DFT (LDA) predicts that NiAs-type NbS (#194) has a density of states within about 0.2 eV of the Fermi level of 0.648 states/eV per atom and a mean Fermi velocity of 5.450 10⁵ m/s.
DFT (LDA) predicts that B2 Mo0.5W0.5 has a density of states within about 0.2 eV of the Fermi level of 0.520 states/eV per atom and a mean Fermi velocity of 6.570 10⁵ m/s.
OFR2 gives tetragonal CoPt6In intermetallic (#123) (remark: not the ground state) a density of states within about 0.2 eV of the Fermi level of 1.042 states/eV per atom, a spin polarisation near the Fermi level of -14.31 % and a largest spin moment on one atom of 2.116 μB.
MS2 predicts that trigonal VZr2SSe5 (#156) has a density of states within about 0.2 eV of the Fermi level of 0.278 states/eV per atom, a spin polarisation near the Fermi level of 65.48 % and a largest spin moment on one atom of 1.486 μB.
DFT-PBEsol gives trigonal SrLaZn2Si2 (strontium lanthanum zinc silicide) (#164) ((0001) biaxial strain, ε_∥ = +2.25%, ε_⊥ = 0) a density of states within about 0.2 eV of the Fermi level of 0.424 states/eV per atom, an energy relative to the unstrained cell of 12.09 meV/atom and a mean in-plane stress, positive in tension of 3.784 GPa.
DFT (LDA) gives cubic TaMo2 intermetallic (#227) (keeping the TaV2 lattice) a density of states within about 0.2 eV of the Fermi level of 1.150 states/eV per atom.
PBEsol+SOC predicts that tetragonal NbCo3Zn2 intermetallic (#123) has a density of states within about 0.2 eV of the Fermi level of 0.918 states/eV per atom, a largest spin moment on one atom of 0.115 μB and a largest orbital moment on one atom, in size of 0.008 μB.
PBEsol+D3 gives BaBiF6 (R-3m) (at 2 GPa) a density of states within about 0.2 eV of the Fermi level of 0.431 states/eV per atom.
DFT-PBEsol predicts that trigonal Co2Ga2Ge (cobalt gallium germanide) (#164) (-1% biaxial strain parallel to (0001)) has a density of states within about 0.2 eV of the Fermi level of 0.635 states/eV per atom, an energy relative to the unstrained cell of 2.929 meV/atom and a mean in-plane stress, positive in tension of -3.416 GPa.
DFT-r2SCAN gives tetragonal ordered W1.5Mo1.5Ni (#99) a density of states within about 0.2 eV of the Fermi level of 0.765 states/eV per atom.
DFT-PBEsol gives tetragonal Mg2GaO4 (magnesium gallium oxide) (#139) (keeping the Mg2AlO4 lattice) a density of states within about 0.2 eV of the Fermi level of 0.690 states/eV per atom.
DFT-r2SCAN gives bcc Al a density of states within about 0.2 eV of the Fermi level of 0.385 states/eV per atom and a mean Fermi velocity of 16.67 10⁵ m/s.
DFT-HSE06 predicts that cubic HfSc6GeN (#216) has a density of states within about 0.2 eV of the Fermi level of 0.742 states/eV per atom.
HSEsol gives hexagonal Fe3Sn intermetallic (#194) (+1% biaxial strain parallel to (10-10)) a density of states within about 0.2 eV of the Fermi level of 0.309 states/eV per atom, a spin polarisation near the Fermi level of -20.40 % and a largest spin moment on one atom of 3.024 μB. Experimentally, unstrained Fe3Sn (P63/mmc) has an ordered moment of 2.27 μB (single crystal, for Fe, 2 K, SQUID saturation magnetisation per Fe).
BEEF-vdW predicts that Mo3Pt5 (P4/mmm) has a density of states within about 0.2 eV of the Fermi level of 0.807 states/eV per atom.
BEEF-vdW predicts that tetragonal BaCuO2 (barium copper oxide) (#129) has a density of states within about 0.2 eV of the Fermi level of 0.600 states/eV per atom, a spin polarisation near the Fermi level of -23.18 % and a largest spin moment on one atom of 0.212 μB.
rMS-RPBEl predicts that monoclinic Ta2RhTe6 (tantalum rhodium telluride) (#12) has a density of states within about 0.2 eV of the Fermi level of 0.507 states/eV per atom.
OFR2 predicts that monoclinic PtNbS2Se2 (#6) (under 3 GPa pressure) has a density of states within about 0.2 eV of the Fermi level of 0.484 states/eV per atom.
DFT-r2SCAN predicts that PbCdTeSe (P4/mmm) has a density of states within about 0.2 eV of the Fermi level of 0.138 states/eV per atom.
rev-vdW-DF2 predicts that trigonal Mo2VS4Te2 (#156) has a density of states within about 0.2 eV of the Fermi level of 0.368 states/eV per atom, a spin polarisation near the Fermi level of -37.46 % and a largest spin moment on one atom of 0.583 μB.
DFT (LDA) predicts that NbMo2Ru3 (P-6m2) has a density of states within about 0.2 eV of the Fermi level of 1.001 states/eV per atom.
DFT-HSE06 gives monoclinic ZrMoSe4 (zirconium molybdenum selenide) (#10) a density of states within about 0.2 eV of the Fermi level of 0.266 states/eV per atom.
HISS gives hexagonal Nb3Ni2 intermetallic (#194) a density of states within about 0.2 eV of the Fermi level of 0.722 states/eV per atom.
SOGGA gives Ni4AgCu (Amm2) a density of states within about 0.2 eV of the Fermi level of 1.579 states/eV per atom, a spin polarisation near the Fermi level of -73.93 % and a largest spin moment on one atom of 0.515 μB.
DFT-r2SCAN gives MoSi2-type PdTi2 (#139) (+1.5% shear deformation between [100] and [001]) a density of states within about 0.2 eV of the Fermi level of 0.590 states/eV per atom, a mean Fermi velocity of 4.499 10⁵ m/s, an energy relative to the unstrained cell of 1.029 meV/atom and a shear stress of 1.339 GPa.
DFT-r2SCAN predicts that MoPt2 (Immm) (at 4 GPa) has a density of states within about 0.2 eV of the Fermi level of 0.580 states/eV per atom and a mean Fermi velocity of 5.641 10⁵ m/s.
WC gives CrFePt6 (P4/mmm) a density of states within about 0.2 eV of the Fermi level of 1.214 states/eV per atom, a spin polarisation near the Fermi level of 32.73 % and a largest spin moment on one atom of 3.349 μB.
DFT-PBEsol gives body-centered cubic Mg a density of states within about 0.2 eV of the Fermi level of 0.418 states/eV per atom, a mean Fermi velocity of 10.99 10⁵ m/s, an elastic constant C11 of 35.45 GPa, an elastic constant C12 of 38.64 GPa and an elastic constant C44 of 32.21 GPa.
DFT-HSE06 gives orthorhombic Ti2Al intermetallic (#63) a density of states within about 0.2 eV of the Fermi level of 0.508 states/eV per atom.
DFT-HSE06 predicts that hexagonal ZrO (under 15 GPa pressure) has a density of states within about 0.2 eV of the Fermi level of 0.014 states/eV per atom.
DFT-PBEsol predicts that Ta3Sn (Pm-3n) (+3% uniaxial strain along [111]) has a density of states within about 0.2 eV of the Fermi level of 1.039 states/eV per atom, an energy relative to the unstrained cell of 3.050 meV/atom and a uniaxial stress, positive in tension of 1.963 GPa.
DFT-r2SCAN predicts that La4Pd3Li (Pmm2) (on the lattice of La4Au3Li) has a density of states within about 0.2 eV of the Fermi level of 0.877 states/eV per atom.